{"formula": "(100)-oriented Cs3VO2S2 surface", "sg": "Imm2", "case": "film thickness 16.3 Å", "xc": "HISS", "remark": "doubtful: it includes the strain energy of another functional's geometry", "surface energy [J/m²]": 0.05}
{"formula": "YbNi4P2", "sg": "P42/mnm", "case": "neutral nickel vacancy (VNi), 28-atom simulation cell, with respect to the elemental phases", "xc": "PET-OMat-S (machine-learned potential)", "energy of formation [eV]": 1.32}
{"formula": "Fe5Al2", "sg": "R-3m", "case": "neutral C interstitial, 28-atom cell", "xc": "GGA-PBEsol", "N(E) within ~0.4 eV of E_F [states/eV per atom]": 0.732, "spin polarisation in the vicinity of the Fermi level [%]": -14.62, "net μ_spin per cell [μB]": 37.63, "maximum local spin moment [μB]": 2.403}
{"formula": "MgVO3", "sg": "Cmcm", "case": "niobium substitutional on vanadium (Nb_V), 1-in-8 replacement", "xc": "AM05", "remark": "doubtful: it includes the strain energy of another functional's geometry", "ΔE_sub [eV]": 0.36}
{"formula": "Rh2Ni2AsP", "sg": "P4mm", "case": "Bi substituting for As, 1 in 4", "xc": "MACE-MPA-0 (machine-learned potential)", "ΔE_sub [eV]": 1.97}
{"formula": "rhombohedral Bi2Se3", "sg": "R-3m", "case": "Sb substituting for Se (3-fold site), 1 in 21", "xc": "DFT-LDA", "remark": "doubtful: it includes the strain energy of another functional's geometry", "ΔE_sub [eV]": 1.16}
{"formula": "(100)-oriented YAu2Ga2 surface", "sg": "P4/nmm", "case": "film thickness 10.6 Å", "xc": "r2SCAN meta-GGA", "N(E) within ~0.2 eV of E_F [states/eV per atom]": 0.479}
{"formula": "(001)-oriented Ni2Cu surface", "sg": "I41/amd", "case": "film thickness 10.5 Å", "xc": "PBEsol+DMFT", "largest screened d-shell local moment in the paramagnetic phase [μB]": 0.666, "max. instantaneous d moment [μB]": 1.023, "ratio of the quasiparticle effective mass to the band mass": 2.975}
{"formula": "InAl3As3Sb", "sg": "P3m1", "xc": "r2SCAN+rVV10+SOC", "remark": "doubtful: it includes the strain energy of another functional's geometry", "formation enthalpy [eV/atom]": -0.41}
{"formula": "(111)-oriented Mg2Sc6O surface", "sg": "Fm-3m", "case": "film thickness 5.2 Å", "xc": "HSE06 hybrid DFT", "N(E) within ~0.2 eV of E_F [states/eV per atom]": 1.266}
{"formula": "(100)-oriented CoPdNi2 surface", "sg": "I-4m2", "case": "film thickness 3.6 Å", "xc": "HSE06 hybrid DFT", "remark": "doubtful: the cells may be in different spin or electronic states, so their differences needn't come from the stated change", "total magnetic moment per atom [Bohr magnetons per atom]": 1.14}
{"formula": "Sc2HfPt9", "sg": "P4/mmm", "case": "neutral scandium vacancy (VSc), 24-atom simulation cell, with respect to the elemental phases", "xc": "GGA-PBEsol", "energy of formation [eV]": 5.61}
{"formula": "KCd2F5", "sg": "Immm", "xc": "r2SCAN+D3(BJ)-ATM", "calculated lowest direct bandgap [eV]": 4.417}
{"formula": "SrNi2Si2N", "sg": "I4/mmm", "case": "calcium substitutional on strontium (CaSr), 1-in-5 replacement", "xc": "PET-OMAD-S (machine-learned potential)", "ΔE_sub [eV]": -0.06}
{"formula": "Ti2PtAl3", "sg": "Cmmm", "xc": "PET-OMAD-S (machine-learned potential)", "formation enthalpy [eV/atom]": -0.65}
{"formula": "HfZr3Sb2P2", "sg": "P3m1", "case": "(11-20) surface, 3.8 Å film", "xc": "AM05", "remark": "doubtful: it includes the strain energy of another functional's geometry", "surface energy [J/m²]": 1.38}
{"formula": "Sc4PtZn2Ga", "sg": "R-3m", "case": "lutetium substitutional on scandium (LuSc) (8-fold site), 1-in-16 replacement", "xc": "r2SCAN meta-GGA", "ΔE_sub [eV]": 0.15}
{"formula": "Nb5V", "sg": "C2/m", "case": "(010) surface, 6.8 Å film", "xc": "TM", "remark": "doubtful", "N(E) within ~0.2 eV of E_F [states/eV per atom]": 1.300}
{"formula": "Heusler TiCo2Al", "sg": "Fm-3m", "case": "Nb substituting for Al, 25% Nb", "xc": "SOGGA", "N(E) within ~0.4 eV of E_F [states/eV per atom]": 0.858, "spin polarisation in the vicinity of the Fermi level [%]": 20.45, "net μ_spin per cell [μB]": 4.955, "maximum local spin moment [μB]": 0.660}
{"formula": "CoAl3", "sg": "P-3m1", "xc": "GGA-PBEsol", "N(E) within ~0.2 eV of E_F [states/eV per atom]": 0.592, "mean magnitude of the group velocity on the Fermi surface [10⁵ m/s]": 4.058, "spin polarisation in the vicinity of the Fermi level [%]": -16.33, "modulus of rigidity (Hill average) [GPa]": 43.31, "VRH-averaged elastic modulus E [GPa]": 115.0, "elastic tensor component C11 [GPa]": 171.2}
{"formula": "Mg6IrZn", "sg": "I4/mmm", "case": "Sn substituting for Zn, 1 in 9", "xc": "r2SCAN+rVV10+SOC", "N(E) within ~0.4 eV of E_F [states/eV per atom]": 0.301}
{"formula": "Ba2Ag3In6", "sg": "P-62m", "case": "(10-10) surface, 7.4 Å film", "xc": "r2SCAN meta-GGA", "WF [eV]": 2.95}
{"formula": "Th5Pb3", "sg": "P63/mcm", "case": "magnesium substitutional on lead (MgPb), 1-in-12 replacement", "xc": "HSE06 hybrid DFT", "ΔE_sub [eV]": 1.93}
{"formula": "PdPb2", "sg": "I4/mcm", "xc": "r2SCAN meta-GGA", "V/N [Å3/atom]": 23.6, "measured": "volume 22.95 Å³/atom (diffraction)"}
{"formula": "CrPt2Ni", "sg": "P4/mmm", "xc": "optB86b-vdW", "remark": "doubtful: it includes the strain energy of another functional's geometry", "formation enthalpy [eV/atom]": -0.19}
{"formula": "NaH3PNO3", "sg": "P63", "case": "cadmium substitutional on sodium (CdNa), 1-in-6 replacement", "xc": "GGA-PBEsol", "net μ_spin per cell [μB]": 1, "maximum local spin moment [μB]": 0.331}
{"formula": "PtS2", "sg": "R-3m", "case": "isolated sheet, 1L nanosheet", "xc": "rev-vdW-DF2", "energy of cleavage [J/m²]": 0.35}
{"formula": "delafossite YCuO2", "sg": "R-3m", "case": "silver substitutional on copper (AgCu), 1-in-7 replacement", "xc": "HLE17", "calculated largest energy gap near the Fermi level [eV]": 3.244, "calculated HOMO-LUMO energy gap ΔE_HL [eV]": 3.244, "measured": "undoped YCuO2 (phase not stated): optical gap 3.5 eV"}
{"formula": "WMo2Cr", "sg": "P4/mmm", "case": "Fe substituting for Cr, 1 in 8", "xc": "GGA-PBEsol", "N(E) within ~0.4 eV of E_F [states/eV per atom]": 0.728, "spin polarisation in the vicinity of the Fermi level [%]": 4.05, "net μ_spin per cell [μB]": 2.804, "maximum local spin moment [μB]": 2.184}
{"formula": "Zr3Se2Te4", "sg": "P-3m1", "case": "arsenic substitutional on selenium (AsSe), 1-in-8 replacement", "xc": "r2SCAN+D3(BJ)", "N(E) within ~0.4 eV of E_F [states/eV per atom]": 0.224}
{"formula": "(110)-oriented Cu2Ge3O8 surface", "sg": "C2/m", "case": "film thickness 9.7 Å", "xc": "GGA-PBEsol", "remark": "not the ground state; doubtful: two programs disagree under PBEsol", "total magnetic moment per atom [Bohr magnetons per atom]": 0.15}
{"formula": "(010)-oriented δ-Mn2GeO4 surface", "case": "film thickness 13.9 Å", "xc": "r2SCAN+rVV10", "remark": "not the ground state", "electron affinity (EA) [eV]": 3.71}